Computed values

[DFT-HSE06] LiNbO3-type lithium tantalate, +2% axial strain in the [1-100] direction (remark: doubtful): average electron effective mass = 0.85 mₑ
[PET-OMat-S (machine-learned potential)] AgNiIn2 (P3m1, No. 156): enthalpy of formation = 0.15 eV atom⁻¹
[MACE-MPA-0 (machine-learned potential)] Mn2GaS4 (Fd-3m) (remark: not the ground state): volume = 19.3 A^3/atom
[DFT (LDA)] ordered W0.5Mo0.5O3, 2D sheet (remark: doubtful): CBM depth below vacuum = 7.79 eV
[DFT-r2SCAN] Hg2Zn3S2Te3 (R3m), -1.5% uniaxial strain along [1-100]: calculated bandgap = 0.00 eV
[PBEsol+SOC] Fe2PdB2 (P4/mbm, No. 127): calculated bandgap = 0.00 eV
[DFT-HSE06] β-tridymite silicon dioxide (P6_3/mmc, No. 194): calculated bandgap = 7.19 eV; vs observed: SiO2 (quartz, P3121): band gap 9.3 eV (single crystal, 298 K, indirect)
[PET-MAD-S 1.6 (machine-learned potential)] LaAgIn5 (P4/mmm): bulk elastic modulus = 50 GPa
[DFT-HSE06] Li2HgSiSSe3 (P1, No. 1), ordered, space group P1, 67% unlike pairs: total energy minus that of the Cm configuration in which 67% of pairs are unlike = 1.217 meV atom⁻¹
[DFT-HSE06] Ag2ZnSiSe2Te2 (C2, No. 5): enthalpy of formation = -0.36 eV atom⁻¹
[DFT-HSE06] Hf2RuAl3 (P63/mmc), +2.4% uniaxial strain along [11-20]: volume = 16.9 A^3/atom
[DFT (LDA)] Sc2MnCuGe4 (Amm2, No. 38) (remark: doubtful: it includes the strain energy of another functional's geometry): enthalpy of formation = -0.46 eV atom⁻¹
[DFT-HSE06] V2MoO8 (Cmm2, No. 35), +2% biaxial strain parallel to (010), zero out-of-plane strain: calculated minimum vertical band gap = 2.586 eV
[DFT-r2SCAN] CoNiAs (Pnma): density of states within about 0.4 eV of the Fermi energy = 0.593 states/eV per atom, energy relative to the P-62m phase = -59.81 meV atom⁻¹
[DFT-PBEsol] NaRuBiSbO6 (R3, No. 146), +2.4% biaxial strain parallel to (0001), zero out-of-plane strain: magnetic moment per atom = 0.10 μB/atom
[DFT-HSE06] Ta7Co (Pm-3): enthalpy of formation = 0.08 eV atom⁻¹
[r2SCAN+D3(BJ)] C5H5N3O (P-1, No. 2), at 2 GPa (remark: without LO-TO splitting): maximum zone-center phonon frequency (no LO-TO splitting) = 3578 1/cm
[DFT-PBEsol] Na2SrSe2 (P-3m1, No. 164), +2% biaxial strain parallel to (11-20), zero out-of-plane strain: hole effective mass (harmonic mean over directions) = 0.629 mₑ, E_strain = 4.003 meV atom⁻¹, ⟨σ_∥⟩ (tension positive) = 1.423 GPa
[DFT-r2SCAN] La2Ir3CuZn4 (P-4m2, No. 115), lattice fixed to that of La2Ir3CuAl4: density of states within about 0.2 eV of the Fermi energy = 0.387 states/eV per atom
[HSE03] Ca2Al2Te5 (P-3m1, No. 164), -1.6% biaxial strain parallel to (0001): calculated bandgap = 1.01 eV
[DFT-r2SCAN] cubic SrTiO3 (Pm-3m), +1.5% shear strain between [001] and [110]: calculated minimum vertical band gap = 2.582 eV; vs observed: unstrained SrTiO3 (Pm-3m): smallest direct gap 3.85 eV (spectroscopic ellipsometry at room temperature)
[DFT-PBEsol] Zr6AlCrO2 (Amm2, No. 38), at 2 GPa: volume = 16.2 A^3/atom
[DFT-HSE06] BaSrAg2P2 (P-3m1, No. 164): calculated bandgap = 0.74 eV
[optB88-vdW] Ta7W (C2/m), +6.75% shear strain between [010] and [001]: density of states within about 0.2 eV of the Fermi energy = 1.156 states/eV per atom
[HSE06+BSE] C6H4F4Br2P2 (P-1, No. 2), at 4.5 GPa: lowest direct exciton binding energy = 1.025 eV, lowest dipole-allowed exciton energy = 2.595 eV
[DFT-PBEsol] Pb6SSe4Te (P3m1, No. 156) (remark: doubtful: the gap is so narrow that the bands may be inverted): average electron effective mass = 0.11 mₑ
[r2SCAN+D3(BJ)] niobium ditelluride (NbTe2) (P-6m2, No. 187), -2% axial strain in the [1-100] direction: volume = 26.4 A^3/atom; vs observed: unstrained NbTe2 (C2/m): volume 26.20 Å³/atom (diffraction)
[PBE0] brownmillerite-type Sr2In2O5, -1.6% biaxial strain parallel to (100): calculated minimum vertical band gap = 2.949 eV
[r2SCAN+rVV10] Nb2VSe4Te2 (P3m1, No. 156): enthalpy of formation = -0.78 eV atom⁻¹
[PET-OMat-S (machine-learned potential)] η-uranium(VI) oxide, applied [100]–[010] shear of +5.4%: E_strain = 11.65 meV atom⁻¹, shear stress = 4.830 GPa
[optB88-vdW] In4Te2SeS (R3m), +0.75% biaxial strain in the (0001) plane: calculated bandgap = 0.18 eV
[rev-vdW-DF2] Zr2ReTe6 (C2/m, No. 12) (remark: doubtful): magnetic moment per atom = 0.11 μB/atom